TiTa4Fe5 (P4/mmm) by DFT-PBEsol (remark: without LO-TO splitting) => highest phonon wavenumber at q = 0 (without LO–TO splitting) 288 cm^-1
cubic Ru3Ga (Fm-3m) by BEEF-vdW (remark: without LO-TO splitting) => highest phonon wavenumber at q = 0 (without LO–TO splitting) 201 cm^-1
Ta5Nb3 (Im-3m) by DFT-HSE06 (remark: without LO-TO splitting) => highest phonon wavenumber at q = 0 (without LO–TO splitting) 203 cm^-1
rhombohedral Ag3Cu2NiIn2 (R3m) by SevenNet-l3i5 (machine-learned potential) (remark: without LO-TO splitting) => highest phonon wavenumber at q = 0 (without LO–TO splitting) 192 cm^-1
hexagonal ordered Si0.5Ge0.5 (P-6m2) by DFT-HSE06 (remark: without LO-TO splitting) => highest phonon wavenumber at q = 0 (without LO–TO splitting) 475 cm^-1 [expt.: Si0.5Ge0.5 (diamond-type random alloy, Fd-3m): highest zone-centre phonon 490 cm⁻¹ (film, 300 K, Raman scattering)]
orthorhombic Ba2SrY3Ag3Sn3 (Imm2) by SevenNet-0 (machine-learned potential) (remark: without LO-TO splitting) => highest phonon wavenumber at q = 0 (without LO–TO splitting) 120 cm^-1
tetragonal Co3Sn2Pd2Ni (P-4m2) by MACE-MPA-0 (machine-learned potential) (remark: doubtful: it relaxed to a cell whose proportions differ from the given one's by over 8%; without LO-TO splitting) => highest phonon wavenumber at q = 0 (without LO–TO splitting) 193 cm^-1
orthorhombic RhFe3 (Pmmn) by DFT-PBEsol (remark: doubtful; without LO-TO splitting) => highest phonon wavenumber at q = 0 (without LO–TO splitting) 308 cm^-1
hexagonal UReB3 (P6_3/mmc), +0.8% uniaxial strain along [11-20] by DFT-PBEsol (remark: without LO-TO splitting) => highest phonon wavenumber at q = 0 (without LO–TO splitting) 957 cm^-1
monoclinic Na2AlGaS4 (C2) by DFT-PBEsol (remark: without LO-TO splitting) => highest phonon wavenumber at q = 0 (without LO–TO splitting) 461 cm^-1
tetragonal Rb2NbO3F (I4mm) by vdW-DF2 (remark: without LO-TO splitting) => highest phonon wavenumber at q = 0 (without LO–TO splitting) 733 cm^-1
orthorhombic TaPd3 (Pmmn) by DFT-HSE06 (remark: without LO-TO splitting) => highest phonon wavenumber at q = 0 (without LO–TO splitting) 230 cm^-1
MgCdZn2Se4 (I-42m) by DFT-r2SCAN (remark: without LO-TO splitting) => highest phonon wavenumber at q = 0 (without LO–TO splitting) 305 cm^-1
orthorhombic C8H10 (Pbca), -1.5% biaxial strain in the (100) plane by rVV10 (remark: without LO-TO splitting) => highest phonon wavenumber at q = 0 (without LO–TO splitting) 3340 cm^-1
trigonal NaBaLaBr6 (P3) by PET-MAD-S 1.6 (machine-learned potential) (remark: without LO-TO splitting) => highest phonon wavenumber at q = 0 (without LO–TO splitting) 150 cm^-1
tetragonal Ba6CaAu (I4/mmm) by DFT-PBEsol (remark: without LO-TO splitting) => highest phonon wavenumber at q = 0 (without LO–TO splitting) 151 cm^-1